## cubic TaMnRuAl [F-43m, cubic]
PBE results
electronic density of states near the Fermi level (within about 0.2 eV): 0.836 states/eV per atom
mean Fermi velocity ⟨v_F⟩: 2.103 10⁵ m/s
degree of spin polarisation around E_F: -89.23 %
maximum spin magnetic moment on a single atom: 0.963 Bohr magnetons

## orthorhombic BaSi2 (barium disilicide) [Pnma, orthorhombic]
optB88-vdW results
remark: doubtful: it includes the strain energy of another functional's geometry
formation enthalpy: -0.5 eV per atom
experimental value: formation enthalpy = -36.6 kcal/mol (298 K)

## tetragonal CaPd2As2 [I4/mmm, tetragonal]
PBEsol results
calculated VBM–CBM gap: 0.0 eV
experimental value: band gap = 0 eV (a metal, no gap)

## monoclinic LuInSi2O7 [C2, monoclinic]
PBEsol results
volume: 12 A^3/atom

## monoclinic ordered Cs1.5K0.5AgSb [Pm, monoclinic]
PET-MAD-S 1.6 (machine-learned potential) results
volume: 40 A^3/atom

## trigonal Ga2AlN3 [P3m1, trigonal], ε_biax = +2% in the (11-20) plane, all other strains zero
PBEsol results
remark: doubtful
energy relative to the unstrained structure: 12.11 meV per atom

## trigonal ordered ZnS0.5Se0.5 [P3m1, trigonal], -2.25% [0001] uniaxial strain
HSE06@PBE results
calculated smallest valence-to-conduction band gap at the same k-point: 2.747 eV

## MoNiSi [F-43m], on the lattice of MoIrSi
MACE-MPA-0 (machine-learned potential) results
remark: without LO-TO splitting
highest-frequency Γ mode without LO–TO splitting: 182 cm-1

## monoclinic ordered GeS0.125Se0.875 [Pm, monoclinic]
rev-vdW-DF2 results
volume: 23 A^3/atom

## pilsenite (Bi4Te3), +1.5% (0001) biaxial strain
PBE results
unit cell dimension a: 4.577 angstrom
c-axis lattice parameter: 42.14 angstrom
theoretical density: 7.942 g/cm³
avg. NN distance r_NN: 3.145 angstrom
shortest Te–neighbor distance in the first coordination shell: 3.125 angstrom
maximum distance from Te to its first-shell neighbors: 3.304 angstrom
experimental value: unstrained Bi4Te3 (pilsenite, R-3m): density = 8.45 g/cm³; unstrained Bi4Te3 (rhombohedral natural superlattice of Bi2Te3 quintuple layers and Bi bilayers, R-3m): a = 4.451, c = 41.888 Å (hexagonal setting, quoted crystal structure determination)

## trigonal Sn2GeSe6 [P-31m, trigonal], pressure: 4.5 GPa
HSEsol results
calculated VBM–CBM gap: 0.0 eV

## SnSb2Te4, two-dimensional (2D) nanosheet
HSE06 results
VBM depth below vacuum: 5.1 eV